{"formula": "La₂SiO₄", "sg": "P2₁/c", "xc": "r²SCAN", "formation energy [eV per atom]": -3.13}
{"formula": "Zr2GeO2", "sg": "P-1", "xc": "r²SCAN", "formation energy [eV per atom]": -2.54}
{"formula": "YCrSbO₆", "sg": "Cc", "xc": "r²SCAN+U", "formation energy [eV per atom]": -2.47}
{"formula": "LiCa₃OsO₆", "sg": "R-3c", "xc": "HSE", "formation energy [eV per atom]": -2.34}
{"formula": "Li₂AlMoO₄", "sg": "R-3m", "xc": "r²SCAN+U", "formation energy [eV per atom]": -2.43}
{"formula": "CoGa₂Se₃", "sg": "P3m1", "xc": "r²SCAN+rVV10", "formation energy [eV per atom]": -0.42}
{"formula": "Y₂ZnTi₂S₇", "sg": "C2/m", "xc": "r²SCAN", "formation energy [eV per atom]": -1.73}
{"formula": "In2Sn2S5", "sg": "Cmc21", "xc": "r²SCAN+rVV10", "formation energy [eV per atom]": -0.59}
{"formula": "perovskite BaZrS₃", "xc": "HSEsol", "formation energy [eV per atom]": -2.08}
{"formula": "SrNiC", "sg": "Cm", "xc": "r²SCAN", "formation energy [eV per atom]": -0.05}
{"formula": "Ge3Se4", "sg": "P-1", "xc": "r²SCAN+rVV10", "formation energy [eV per atom]": -0.26}
{"formula": "Mo3ReO12", "sg": "P31m", "xc": "r²SCAN+U", "formation energy [eV per atom]": -1.85}
{"formula": "Ba₅CuC₂O₂", "sg": "P2/m", "xc": "r²SCAN", "formation energy [eV per atom]": -1.11}
{"formula": "rock salt RbF", "xc": "r²SCAN+rVV10", "formation energy [eV per atom]": -2.92, "expt.": "formation enthalpy -557.7 kJ/mol (298 K)"}
{"formula": "TaNb₂Te₅", "sg": "C2/m", "xc": "rev-vdW-DF2", "formation energy [eV per atom]": -0.40}
{"formula": "NaV3O6", "sg": "P-6", "xc": "r²SCAN", "formation energy [eV per atom]": -2.53}
{"formula": "Ag₂ZnRuO₄", "sg": "P2/m", "xc": "r²SCAN", "formation energy [eV per atom]": -0.91}
{"formula": "SrCu₃SbO₅", "sg": "P1", "xc": "r²SCAN", "formation energy [eV per atom]": -1.46}
{"formula": "BaSnRuO₅", "sg": "R-3m", "xc": "r²SCAN", "formation energy [eV per atom]": -1.93}
{"formula": "Mn₂Au₃Si", "sg": "Cmcm", "xc": "r²SCAN", "formation energy [eV per atom]": -0.20}
{"formula": "GeRuTeO₇", "sg": "P2₁/c", "xc": "r²SCAN+rVV10", "formation energy [eV per atom]": -1.30}
{"formula": "SrLaCuN2", "sg": "P4/nmm", "xc": "r²SCAN", "formation energy [eV per atom]": -0.94}
{"formula": "MgRu2Te5", "sg": "I4/mcm", "xc": "r²SCAN+rVV10", "formation energy [eV per atom]": -0.22}
{"formula": "ScSb", "sg": "P6₃/mmc", "xc": "r²SCAN+rVV10", "formation energy [eV per atom]": -1.12, "expt.": "ScSb (Fm-3m): formation enthalpy -224 kJ/mol (298 K, direct synthesis calorimetry)"}
{"formula": "Ba3WInP4", "sg": "P-1", "xc": "r²SCAN", "formation energy [eV per atom]": -0.97}
{"formula": "MnFe₂B₄", "sg": "Immm", "xc": "r²SCAN", "formation energy [eV per atom]": -0.28}
{"formula": "Hf₆Nb₂Mn₁₁", "sg": "P-6m2", "xc": "r²SCAN", "formation energy [eV per atom]": -0.10}
{"formula": "SnIrS₄", "sg": "C2/m", "xc": "r²SCAN+rVV10", "formation energy [eV per atom]": -0.50}
{"formula": "Co2MnSi", "sg": "Imm2", "xc": "r²SCAN", "formation energy [eV per atom]": -0.29, "expt.": "Co2MnSi (Fm-3m): formation enthalpy -169.6 kJ/mol, or -0.4394 eV/atom (powder, 298 K, high-temperature direct synthesis calorimetry)"}
{"formula": "NbMnB₂", "sg": "Pnma", "xc": "r²SCAN", "formation energy [eV per atom]": -0.57}
{"formula": "bixbyite In₂O₃", "xc": "r²SCANh", "formation energy [eV per atom]": -1.85, "expt.": "formation enthalpy -221.3 kcal/mol (298 K)"}
{"formula": "ThTaN₃", "sg": "Pnma", "xc": "B3LYP", "formation energy [eV per atom]": -1.70}